Within Boltzmann equation in r²SCAN, with Ca's mass set to 24.3, As2 Ca1 Mg1 Zn1 (space group P3m1, No. 156) (temperature: 300, mass of: Ca, mass: 24.3) is found to have a relative coherence contribution to the lattice thermal conductivity at 300 K (BTE, r2SCAN, one element's mass changed) of 2.25 %, a four-phonon scattering fraction for heat-carrying modes at 300 K from the Boltzmann transport equation with r2SCAN and an altered atomic mass for one element of 7.8 %, a phonon mean free path at 50% cumulative lattice thermal conductivity at 300 K (BTE, r2SCAN, one element's mass changed) of 29.4 nm, a r2SCAN phonon thermal conductivity in the a direction at 300 K from Boltzmann transport theory with one element's mass artificially altered of 4.77 W m⁻¹ K⁻¹, a phonon thermal conductivity along the b axis at T = 300 K from r²SCAN Boltzmann transport calculations with the mass of one atomic species modified of 4.77 W m⁻¹ K⁻¹ and a c-axis lattice thermal conductivity at 300 K from the Boltzmann transport equation in r2SCAN with the atomic mass of one element altered of 3.32 W m⁻¹ K⁻¹.

Within r²SCAN+rVV10, Ga4 Ni1 Ru3 (space group Im-3m, No. 229) is found to have a cell volume per atom of 13 Å^3/atom.

Fe2AlB2 MAB phase was studied in r²SCAN+DMFT at 600 K with a fixed double counting, where its light transmittance τ_v (metal film, thickness 10 nm, DMFT) equals 35 %, its band gap in the paramagnetic state (DMFT optics) equals 0.0 eV, its DMFT optical spectral weight below 0.5 eV relative to band theory equals 79 %, its α_DMFT(λ = 5000 nm) equals 26.7 per μm, its DMFT reflectance at 5000 nm equals 84 % and its DMFT solar absorptance of a flat surface equals 52.3 %. Experiment gives it a band gap of 0 eV (metallic, no gap).

Within r²SCAN, a (201) slab of aluminum arsenite (space group Pnma, No. 62) (remark: perhaps lowered by a distortion) is found to have a surface energy of 0.4 J m-2.